We ran r2SCAN on La3GaO6 (No. 36) and found that its calculated least direct gap is 4.55 eV.
We ran HSE06 on TlSnVO4 (No. 160) and found that its calculated least direct gap is 3.66 eV.
When K2PtC2 (No. 164) is calculated with HSE06, the calculated least direct gap is 1.66 eV.
We ran HSE06 on AuSiP (No. 160) and found that its calculated least direct gap is 1.59 eV.
When caesium silver antimony iodide double perovskite is calculated with HSE06, the calculated least direct gap is 2.01 eV.
We ran HSE06 on KIn(OH)4 (No. 82) and found that its calculated least direct gap is 5.03 eV.
When Nd2WO6 (neodymium oxytungstate) (No. 19) is calculated with HSE06 (remark: 4f levels left out), the calculated least direct gap is 4.89 eV.
When LaZnPO (R-3m) is calculated with HSE06, the calculated least direct gap is 1.95 eV. When LaZnPO (P4/nmm) is measured, the band gap is 1.5 eV (approximate).
We ran r2SCAN+U on Li7NiMo2O10 (No. 1) and found that its calculated least direct gap is 1.37 eV.
We ran r2SCAN on La4Ac2O6Te3 (No. 139) and found that its calculated least direct gap is 2.57 eV.
We ran HSE06 on Ca2TiSiO6 (Fm-3m) and found that its calculated least direct gap is 4.10 eV.
When AgSnF7 (Cm) is calculated with HSE06, the calculated least direct gap is 2.51 eV.
When Cs3Bi (Fm-3m) is calculated with HSE06, the calculated least direct gap is 1.40 eV.
We ran HSE06 on CuInSnS4 (No. 74) and found that its calculated least direct gap is 1.59 eV, its density is 4.82 g/cm³ and its energy above competing phases is 3 meV/atom. Experiment gives CuInSnS4 (cubic, Fd-3m) a density of 4.86 g/cm³ (direct density measurement). Experiment gives CuInSnS4 (I-4) a band gap of 1.4 eV (nanostructure, UV-vis absorption).
When CsAu3S2 (P-3m1) is calculated with HSE06, the calculated least direct gap is 2.70 eV and the calculated band gap with spin-orbit coupling is 2.40 eV.
When ZnAs2O3Cl2 (No. 62) is calculated with HSE06, the calculated least direct gap is 5.59 eV.
When KNaB2O4 (R3) is calculated with r2SCAN, the calculated least direct gap is 4.85 eV.
We ran HSE06 on LiSrIrH6 (No. 216) and found that its calculated least direct gap is 4.77 eV.
We ran r2SCAN+rVV10 on RbBiCl2F2 (P21/m) and found that its calculated least direct gap is 4.79 eV.
When Zn2GeSiSb4 (No. 82) is calculated with HSE06, the calculated least direct gap is 0.94 eV.
We ran HSE06 on LiTh3AsO5 (R-3m) and found that its calculated least direct gap is 2.25 eV.
When SbSI (antimony sulphoiodide) (No. 156) is calculated with r2SCAN+rVV10, the calculated least direct gap is 1.70 eV. When SbSI (phase not stated) is measured, the smallest direct gap is 2.03 eV (thermoabsorption).
We ran HSE06 on Ra2SrCl6 (No. 71) and found that its calculated least direct gap is 6.54 eV.
We ran HSE06 on LiBiTe2 (No. 8) and found that its calculated least direct gap is 0.97 eV.